Computed values

MoRu (space group Pm-3m) | LDA (remark: doubtful: the cell is unstable against strain in DFT) | second-order elastic constant C11: 53.17 GPa | second-order elastic constant C12: 436.3 GPa | second-order elastic constant C44: 89.27 GPa
trigonal BaIrGeO6 (space group P312), +1% isotropic strain within the (0001) plane | GGA-PBEsol | net spin moment: 0.20 μB/atom
trigonal In5Ga3Se7S (space group P3m1), pressure: 1 GPa | HSE06+D3 | average volume per atom: 26.7 Å³ per atom
rhombohedral TiW2Mo3Co7 (space group R3m) | PET-OMat-S (machine-learned potential) | second-order elastic constant C44: 85.28 GPa | Hill-averaged Poisson ratio: 0.294 | polycrystalline longitudinal sound velocity: 5.657 km s⁻¹ | polycrystalline transverse sound velocity: 3.054 km s⁻¹ | θ_D from elastic constants: 434.9 K
In2BSbAs2 (space group Imm2) | revTPSS (remark: doubtful: it includes the strain energy of another functional's geometry) | heat of formation: 0.22 eV/atom
α-NbPd3, biaxially strained by +2.4% in the (001) plane, cell otherwise fixed | r²SCAN | R(589 nm): 55.29 % | n at 589 nm: 5.041 | extinction coefficient at 589 nm: 2.933 | n at 193 nm: 0.821 | extinction coefficient at 193 nm: 2.225
güggenite (MgCu2O3), -0.5% uniaxial strain parallel to [100] | optPBE-vdW (remark: doubtful: the average over energy may be far from the value at the Fermi level itself, and can even change the other way) | electronic density of states near the Fermi level (within about 0.4 eV): 0.386 states/eV per atom
Ti (space group Fm-3m) | LDA | average volume per atom: 16.0 Å³ per atom [experiment: Ti (P63/mmc): volume 17.64 Å³/atom (diffraction)]